At the PBEsol level, GaCu8 (I4/mmm) (remark: without LO-TO splitting) shows a highest Γ-point phonon frequency of 226 cm-1.
According to PET-OMAD-S (machine-learned potential), AgAlBaGe2 (I-4m2) (remark: without LO-TO splitting) has a highest Γ-point phonon frequency of 256 cm-1.
At the SevenNet-0 (machine-learned potential) level, NbLuO4 (F-43m) (remark: without LO-TO splitting) shows a highest Γ-point phonon frequency of 957 cm-1.
At the GFN1-xTB (tight binding) level, PbTe (P63/mmc) (+1.2% biaxial strain in the (11-20) plane) (remark: without LO-TO splitting) shows a highest Γ-point phonon frequency of 161 cm-1. Experimentally, unstrained PbTe (rocksalt, Fm-3m) has a highest zone-centre phonon of 25.81 cm⁻¹ (single crystal, 100 K, inelastic neutron scattering).
At the r2SCAN+rVV10 level, Sn2WMoS8 (P3m1) (remark: without LO-TO splitting) shows a highest Γ-point phonon frequency of 433 cm-1.
At the EAM (force field) level, Pt4AlTa (F-43m) (remark: without LO-TO splitting) shows a highest Γ-point phonon frequency of 210 cm-1.
According to PBEsol, Be2SrP2 (P-3m1) (remark: without LO-TO splitting) has a highest Γ-point phonon frequency of 520 cm-1.
According to HSE06, CdCaSr (P4/nmm) (remark: without LO-TO splitting) has a highest Γ-point phonon frequency of 200 cm-1.
According to CHGNet 0.3.0+D3(BJ) (machine-learned potential), ordered Sc0.6Al0.4N (R-3m) (+3% biaxial strain in the (0001) plane, other dimensions held) (remark: without LO-TO splitting) has a highest Γ-point phonon frequency of 649 cm-1.
At the rVV10 level, HgTi2Cl4 (C2/m) (at 0.5 GPa) (remark: without LO-TO splitting) shows a highest Γ-point phonon frequency of 383 cm-1.
According to PBEsol, Co5W (P-62m) (on the lattice of CuCo5) (remark: without LO-TO splitting) has a highest Γ-point phonon frequency of 317 cm-1.
According to r²SCAN, HgK2Se2 (I4/mmm) (remark: without LO-TO splitting) has a highest Γ-point phonon frequency of 259 cm-1.
At the r²SCAN level, OsRbF6 (R-3) (remark: without LO-TO splitting) shows a highest Γ-point phonon frequency of 677 cm-1.
At the r²SCAN level, CdZn2In2O6 (R3m) (remark: without LO-TO splitting) shows a highest Γ-point phonon frequency of 675 cm-1.
At the PBEsol level, ordered CdS0.8Se0.2 (R3m) (at 8 GPa) (remark: without LO-TO splitting) shows a highest Γ-point phonon frequency of 339 cm-1.
At the HSEsol level, ordered Sr0.5Ca0.5S2 (P2/c) (remark: without LO-TO splitting) shows a highest Γ-point phonon frequency of 494 cm-1.